formula & space group & case & method & remark & volume per atom [Å³ per atom] & measured \\
\hline
inverse Heusler Fe$_2$CoSi & F-43m & - & DFT-r2SCAN & - & 10.8 & - \\
LuNi2Ge2 & Fmmm & - & DFT-r2SCAN & - & 15.4 & - \\
TaMoPtNi & Pmmm & - & HSEsol & - & 14.2 & - \\
orthorhombic LaScO$_3$ & Pnma & ε_[010] = +1.2%, uniaxial & DFT-r2SCAN & - & 13.4 & unstrained LaScO3 (Pnma): volume = 13.31 Å³/atom (diffraction) \\
CaZrHf$_2$O$_7$ & C2 & - & MACE-MPA-0 (machine-learned potential) & - & 15.9 & - \\
LaOBr & P4/nmm & at 1.5 GPa & r2SCAN+D3(BJ)-ATM & - & 20.8 & LaOBr (P4/nmm) at ambient pressure: volume = 21.07 Å³/atom (diffraction) \\
AgBrCl & P2/m & - & r2SCAN+D3(BJ) & - & 25.8 & - \\
HfRh$_2$Cu & Fm-3m & - & r2SCAN+D3(BJ) & - & 14.6 & - \\
In3AsSb2 & P-4m2 & - & OFR2 & - & 32.2 & - \\
Ba3Ti2O7 & Fmm2 & at 5 GPa & MACE-MPA-0 (machine-learned potential) & - & 14.2 & - \\
PtB & I4/mmm & - & BEEF-vdW & - & 14.0 & PtB (P63/mmc): volume = 9.91 Å³/atom (diffraction) \\
TeSe$_2$ & C2 & ε_[010] = -0.8%, uniaxial & optPBE-vdW & doubtful: it relaxed to a cell whose proportions differ from the given one's by over 8% & 29.8 & - \\
NiGaAs & P4/nmm & - & DFT-PBEsol & - & 15.0 & - \\
Ag$_4$CaBi$_2$ & R-3m & - & DFT-r2SCAN & - & 23.4 & - \\
zinc-blende GaSb & F-43m & - & mBEEF & - & 29.2 & - \\
CaSr$_4$Se$_3$S$_2$ & Cm & - & DFT-PBEsol & - & 27.6 & - \\
Y3PS2 & Immm & - & DFT-PBEsol & - & 20.9 & - \\
15R-ZnS & - & biaxially strained by +1.5% in the (0001) plane & DFT-PBEsol & - & 19.6 & unstrained ZnS (15-layer polytype, R3m): volume = 19.85 Å³/atom (diffraction) \\
Ni4AlGe3 & Im-3m & - & DFT-r2SCAN & - & 12.2 & - \\
Zr2MoC & P-6m2 & - & SevenNet-0 (machine-learned potential) & - & 16.9 & - \\
defect chalcopyrite MnGa$_2$Se$_4$ & - & biaxially strained by -1.2% in the (001) plane & DFT (LDA) & - & 23.0 & unstrained MnGa2Se4 (I-4): volume = 24.76 Å³/atom (diffraction) \\
GeAsSe & C2/m & - & MACE-MPA-0+D3(BJ) (machine-learned potential) & - & 24.3 & GeAsSe (Pnna): volume = 24.94 Å³/atom (diffraction) \\
Sc$_2$GaAlN$_4$ & P4mm & - & MACE-MPA-0 (machine-learned potential) & - & 10.5 & - \\
L10 CoPt & P4/mmm & ε_[001] = +2%, uniaxial & SevenNet-l3i5 (machine-learned potential) & - & 13.6 & unstrained CoPt (P4/mmm): volume = 13.34 Å³/atom (diffraction) \\